Calculated properties

HSE06 run on Nb₇Ge [Pm3̄] finished: density of states within about 0.2 eV of the Fermi level = 0.666 states/eV per atom
HISS run on B₄P₂NSb [P4̄m2] (remark: doubtful) finished: calculated smallest direct gap = 0.662 eV
SOGGA run on InIr₇ [Fm3̄m] finished: formation energy = 0.05 eV per atom
HSE06 run on IrCuK₂H₆ [P3̄m1] finished: lattice constant a = 5.733 Å, lattice constant c = 4.993 Å, density = 3.972 g/cm³, mean distance to the nearest neighbour = 1.955 Å
PBEsol+D3(BJ) run on Hg₄CdSe₅ [I4̄m2] finished: calculated band gap = 0.00 eV
PBEsol run on Ag₄ICl₃ [Pm3̄m] finished: volume = 22.0 Å³ per atom
PBEsol run on BaLa2O4 [Cmcm] finished: lowest optical phonon at the zone centre (negative if imaginary) = 29.99 cm⁻¹, mean lattice thermal conductivity at 300 K = 3.005 W/(m K), mean lattice thermal conductivity at 300 K with a single isotope of each element = 3.008 W/(m K)
HSE06 run on Au2Al [C2/m] (remark: doubtful: it relaxed to a cell whose proportions differ from the given one's by over 8%) finished: formation energy = -0.29 eV per atom; vs measured: Au2Al (phase not stated): formation enthalpy -25 kcal/mol (298 K)
MACE-MPA-0 (machine-learned potential) run on Mg₂Hf₃ [R3̄m] finished: shear modulus (Hill average) = 32.05 GPa, Young's modulus (Hill average) = 84.77 GPa, elastic constant C11 = 136.3 GPa, elastic constant C12 = 53.74 GPa, elastic constant C13 = 37.40 GPa, elastic constant C33 = 189.6 GPa
MACE-MPA-0 (machine-learned potential) run on Ru₂CaC₂ [Fddd] finished: shear modulus (Hill average) = 60.17 GPa, Young's modulus (Hill average) = 163.2 GPa, Poisson's ratio (Hill average) = 0.356, longitudinal speed of sound in a polycrystal = 6.458 km/s, transverse speed of sound in a polycrystal = 3.051 km/s, elastic Debye temperature = 427.4 K
PBEsol run on PdNb₃ [P4/mmm] finished: resistivity times mean free path, ρλ (along c) = 7.846 10⁻¹⁶ Ω m², energy relative to the Pm-3n structure = 54.76 meV/atom
PBEsol run on ZnBa₃O [Pm3̄m] finished: density of states within about 0.2 eV of the Fermi level = 1.032 states/eV per atom, shear modulus (Hill average) = 14.27 GPa, Young's modulus (Hill average) = 37.49 GPa, elastic constant C11 = 49.50 GPa, elastic constant C12 = 25.49 GPa, elastic constant C44 = 16.02 GPa
PBEsol run on RhNaS₂ [P3̄m1] finished: hole mass (harmonic mean over directions) = 1.288 m_e, shear modulus (Hill average) = 37.21 GPa, Young's modulus (Hill average) = 95.54 GPa, elastic constant C11 = 153.6 GPa, elastic constant C12 = 57.23 GPa
OFR2 run on AuKRbAs [P2₁/m] finished: volume = 30.1 Å³ per atom
MACE-MPA-0 (machine-learned potential) run on GaCuPt [P6₃/mmc] finished: lowest optical phonon at the zone centre (negative if imaginary) = 34.80 cm⁻¹
r²SCAN run on TiRu2P2 [I4/mmm] finished: density = 7.349 g/cm³, mean distance to the nearest neighbour = 2.382 Å, lattice constant a = 3.930 Å, lattice constant c = 9.127 Å, mean distance from the Ti site to its 16 nearest neighbours = 2.997 Å
HSEsol run on GaIn₂Zn₃Pd₃Rh₃ [Cmm2] finished: volume = 14.4 Å³ per atom
PET-OMAD-S (machine-learned potential) run on C54 TiGe₂, under uniaxial strain of -0.5% in the [001] direction (remark: without LO-TO splitting) finished: highest zone-center phonon = 317 cm⁻¹
SevenNet-0 (machine-learned potential) run on Ti₃Si₄C₇ [R3m] (remark: without LO-TO splitting) finished: highest zone-center phonon = 828 cm⁻¹
HSE06 run on AlAuV [P6₃/mmc] (remark: not the ground state) finished: transverse speed of sound in a polycrystal = 2.617 km/s, elastic Debye temperature = 344.2 K
PET-OMat-S (machine-learned potential) run on Al2BP2As [I-4m2], -2.4% biaxial strain in the (001) plane finished: energy relative to the unstrained cell = 10.62 meV/atom, mean in-plane stress, positive in tension = -3.990 GPa
r²SCAN run on IrMo₂Ti [F4̄3m], same cell size and shape as TiMo₂Al finished: electron-phonon coupling constant λ = 0.769, electrons' mean free path at 300 K = 2.432 nm
PBEsol run on tetragonal NbLaO₄, under uniaxial strain of +3% in the [001] direction (remark: without LO-TO splitting) finished: highest zone-center phonon = 795 cm⁻¹; vs measured: unstrained NbLaO4 (monoclinic fergusonite, C2/c): highest zone-centre phonon 803.4 cm⁻¹ (powder, 300 K, Raman spectroscopy)
PBEsol run on ScNi [Cmcm] finished: formation energy = -0.48 eV per atom; vs measured: ScNi (Pm-3m): formation enthalpy -89.3 kJ/mol (give or take 0.024, by direct synthesis calorimetry)